{"compound": "ZnMg6O7", "space_group": "R-3m", "system": "-1% uniaxial strain along [11-20]", "method": "HSE06+D4", "calculated smallest direct gap [eV]": 5.410}
{"compound": "RuW", "space_group": "R-3m", "method": "LDA+SOC", "calculated band gap [eV]": 0.0, "measured": "RuW (phase not stated): band gap = 0 eV (a metal, no gap)"}
{"compound": "PbGeO4", "space_group": "Cmmm", "method": "SevenNet-0 (machine-learned potential)", "remark": "without LO-TO splitting", "highest zone-center phonon frequency [cm⁻¹]": 668}
{"compound": "LaTe3", "system": "sheet, on the lattice of ThTe3", "method": "HSE06 hybrid DFT", "remark": "doubtful: this k-mesh is coarse for a metal", "work function [eV]": 5.9}
{"compound": "ordered W0.5Mo0.5NCl", "space_group": "P-6m2", "method": "vdW-DF-cx", "volume [Å³ per atom]": 14}
{"compound": "Sn3TiS8", "system": "two-dimensional (2D) nanosheet, on the lattice of ZrSn3S8", "method": "r2SCAN meta-GGA", "mean distance to the nearest neighbour [Å]": 2.534, "height between the outermost atoms [Å]": 2.910, "mean distance from the Ti site to its 6 nearest neighbours [Å]": 2.483}
{"compound": "BiSeCl", "space_group": "Pnma", "method": "HSE06@PBE", "calculated smallest direct gap [eV]": 2.263}
{"compound": "TiSrO3", "space_group": "P4mm", "method": "r2SCAN+rVV10", "remark": "doubtful", "volume [Å³ per atom]": 12, "measured": "TiSrO3 (Pm-3m): volume = 11.91 Å³/atom (diffraction)"}
{"compound": "ZnGeN2", "space_group": "P3m1", "method": "DFT (PBEsol)", "formation energy [eV per atom]": -0.1}
{"compound": "w-BN", "space_group": "P63mc", "method": "non-SCC DFTB+LJ (tight binding)", "remark": "doubtful: it includes the strain energy of another functional's geometry", "energy relative to the P63/mmc structure [meV/atom]": 390.1}
{"compound": "ordered Cd0.5Zn0.5Te", "space_group": "P3m1", "method": "rev-vdW-DF2", "hole mass (harmonic mean over directions) [m_e]": 0.142}
{"compound": "HfTiS4", "system": "sheet", "method": "DFT (PBEsol)", "calculated band gap [eV]": 0.4}
{"compound": "ordered In0.5Ga0.25Al0.25P", "space_group": "P3m1", "system": "P3m1 order with 20% unlike pairs", "method": "TASK", "calculated band gap [eV]": 1.6, "measured": "In0.5Ga0.25Al0.25P (alloy, F-43m): band gap = 2.25 eV (disordered alloy, at direct-indirect crossover composition)"}
{"compound": "PdZnO2", "space_group": "Pmna", "system": "+2% biaxial strain in the (010) plane, other dimensions held", "method": "HSE06@PBE", "calculated smallest direct gap [eV]": 2.720}
{"compound": "BiCl3", "system": "two-dimensional (2D) nanosheet", "method": "PBE+D3", "electron affinity [eV]": 4.5}
{"compound": "ordered Cd0.2Mg0.8O", "space_group": "I-4m2", "system": "-2.4% biaxial strain in the (001) plane, other dimensions held", "method": "DFT-LDA", "mean electron effective mass [electron masses]": 0.35}